- Ni6PdCo [P4/mmm]: r²SCAN-L (remark: doubtful: it includes the strain energy of another functional's geometry) ΔE_f 0.03 eV per atom
- ZrNbGaC [P-6m2], P-6m2 order with 0% unlike pairs: r²SCAN density ρ 7.035 g/cm^3, mean nearest-neighbour distance 2.399 angstrom, lattice constant a 3.246 angstrom, c lattice constant 27.51 angstrom
- AgAuCo₄Y₆ [I4/mmm, No. 139]: MACE-MPA-0 (machine-learned potential) bulk modulus K 78 GPa
- β-Mn2V2O7 [C2/m]: PET-OMat-S (machine-learned potential) (remark: without LO-TO splitting) highest phonon wavenumber at q = 0 (without LO–TO splitting) 853 cm^-1
- Al₇As₃P₃Sb [Imm2, No. 44]: GGA-PBEsol V/N 22.6 Å3/atom
- NiSn₂U₂Zn [P-6m2, No. 187], ε_biax = +3% in the (0001) plane, all other strains zero: vdW-DF-cx total magnetic moment per atom 0.87 μ_B/atom
- GeSnTe₄ [Cmc2₁, No. 36]: BEEF-vdW density of electronic states g(E) within roughly 0.4 eV on either side of the Fermi level 0.399 states/eV per atom
- Bi₂O₆W [Aea2, No. 41]: GAM calculated band gap 2.40 eV
- Nb3PbC [Cmcm]: r²SCAN density of electronic states g(E) within roughly 0.2 eV on either side of the Fermi level 0.557 states/eV per atom
- Cu₂GeS₄Sr [P3₂21, No. 154]: r²SCAN lattice constant a 6.138 angstrom, c lattice constant 15.21 angstrom, density ρ 4.173 g/cm^3, mean nearest-neighbour distance 2.354 angstrom; vs lab value: Cu2GeS4Sr (trigonal): density = 4 g/cm³ (directly measured density)
- MnO₆RaW [P312, No. 149], P = 6 GPa: LAK total magnetic moment per atom 0.33 μ_B/atom
- ZrS [P4/nmm], -1.5% biaxial strain in the (110) plane: r²SCAN V/N 17.6 Å3/atom; vs lab value: unstrained ZrS (P4/nmm): volume = 19.88 Å³/atom (diffraction)
- Li2InAlSSe3 [P1]: HSE calculated band gap 3.40 eV
- Hg₂Mg₅S₇ [I-4m2, No. 119]: HSE (remark: without LO-TO splitting) highest phonon wavenumber at q = 0 (without LO–TO splitting) 408 cm^-1
- AgAuCe₂Ge₂ [P3m1, No. 156]: WC (remark: doubtful: it includes the strain energy of another functional's geometry) ΔE_f -0.62 eV per atom
- SeSiY₂ [R-3m, No. 166]: MACE-MPA-0 (machine-learned potential) second-order elastic constant C44 56.46 GPa, ν_VRH 0.235, aggregate compressional wave velocity V_P 4.959 km s⁻¹, isotropic aggregate V_S 2.920 km s⁻¹, Debye temperature Θ_D from the average sound velocity 329.7 K